Computed values

TlCrO₃ (No. 161) was studied in r2SCAN, where its maximum local magnetic moment equals 2.35 Bohr magnetons, its magnetization equals 0.00 T and its ferromagnetic stabilization energy relative to the lowest competing magnetic order equals -34 meV per magnetic atom. Experiment gives TlCrO3 (Pnma) an ordered moment of 2.46 μB (for Cr, 1.5 K, neutron powder diffraction). Li2FeCl4 (Imma) was studied in r2SCAN, where its maximum local magnetic moment equals 3.53 Bohr magnetons, its magnetization equals 0.00 T and its ferromagnetic stabilization energy relative to the lowest competing magnetic order equals -2 meV per magnetic atom. Within r2SCAN+U, FeVO4 (C2) is found to have a maximum local magnetic moment of 3.99 Bohr magnetons, a magnetization of 0.00 T and a ferromagnetic stabilization energy relative to the lowest competing magnetic order of -9 meV per magnetic atom. Experiment gives FeVO4 (P-1) an ordered moment of 4.51 μB (for Fe, the largest of three sites, along the ellipse's major axis, at 2 K, by neutron diffraction). Within r2SCAN+rVV10, Pm₃Ac₂S₄ (No. 164) (remark: 4f moments left out) is found to have a maximum local magnetic moment of 0.09 Bohr magnetons, a magnetization of 0.00 T and an absolute DOS spin polarization at E_F of 0.0 %. Sr₂Ni₃Te₂O₁₂ (No. 5) was studied in r2SCAN (remark: the magnetic order is undecided), where its maximum local magnetic moment equals 1.58 Bohr magnetons, its magnetization equals 0.17 T, its absolute DOS spin polarization at E_F equals 18 % and its ferromagnetic stabilization energy relative to the lowest competing magnetic order equals 2 meV per magnetic atom. Within PBE, NiSiF6 (R-3) is found to have a maximum local magnetic moment of 1.70 Bohr magnetons, a magnetization of 0.00 T and a ferromagnetic stabilization energy relative to the lowest competing magnetic order of -1 meV per magnetic atom. NaPbNbTcO₆ (No. 8) was studied in r2SCAN, where its maximum local magnetic moment equals 1.57 Bohr magnetons, its magnetization equals 0.00 T and its ferromagnetic stabilization energy relative to the lowest competing magnetic order equals -115 meV per magnetic atom. Within r2SCAN, BaNi₃O₆ (No. 12) is found to have a maximum local magnetic moment of 1.60 Bohr magnetons, a magnetization of 0.00 T and a ferromagnetic stabilization energy relative to the lowest competing magnetic order of -7 meV per magnetic atom. KNaMn₂O₄ (No. 11) was studied in r2SCAN+U+rVV10, where its maximum local magnetic moment equals 3.31 Bohr magnetons, its magnetization equals 0.00 T and its ferromagnetic stabilization energy relative to the lowest competing magnetic order equals -42.2 meV per magnetic atom. KCrF₃ (No. 152) was studied in r2SCAN+U, where its maximum local magnetic moment equals 3.11 Bohr magnetons and its magnetization equals 0.64 T. In experiments on KCrF3 (monoclinic perovskite (I112/m), C2/m), the ordered moment is 3.34 μB (for Cr, 10 K, neutron powder diffraction). Within r2SCAN+U, Sr₂NiScO₆ (No. 225) is found to have a maximum local magnetic moment of 0.17 Bohr magnetons, a magnetization of 0.10 T, an absolute DOS spin polarization at E_F of 86 % and a ferromagnetic stabilization energy relative to the lowest competing magnetic order of 24 meV per magnetic atom. Within r2SCAN, Mn₆GaGe (No. 119) is found to have a maximum local magnetic moment of 3.53 Bohr magnetons, a magnetization of 0.00 T, an absolute DOS spin polarization at E_F of 0.0 % and a ferromagnetic stabilization energy relative to the lowest competing magnetic order of -107 meV per magnetic atom. Within r2SCAN+U, VO₂ (No. 14) is found to have a maximum local magnetic moment of 0.80 Bohr magnetons and a magnetization of 0.35 T. ZnMn₂Cl₆ (No. 136) was studied in r2SCAN+U, where its maximum local magnetic moment equals 4.49 Bohr magnetons, its magnetization equals 0.00 T and its ferromagnetic stabilization energy relative to the lowest competing magnetic order equals -14 meV per magnetic atom. Within r2SCAN, MnReO₄ (No. 2) is found to have a maximum local magnetic moment of 3.61 Bohr magnetons, a magnetization of 0.00 T, an absolute DOS spin polarization at E_F of 0.0 % and a ferromagnetic stabilization energy relative to the lowest competing magnetic order of -92.5 meV per magnetic atom. Within r2SCAN, Ca₃MgCo₂Ni₆ (No. 6) is found to have a maximum local magnetic moment of 1.77 Bohr magnetons, a magnetization of 0.31 T, an absolute DOS spin polarization at E_F of 41 % and a ferromagnetic stabilization energy relative to the lowest competing magnetic order of 69 meV per magnetic atom.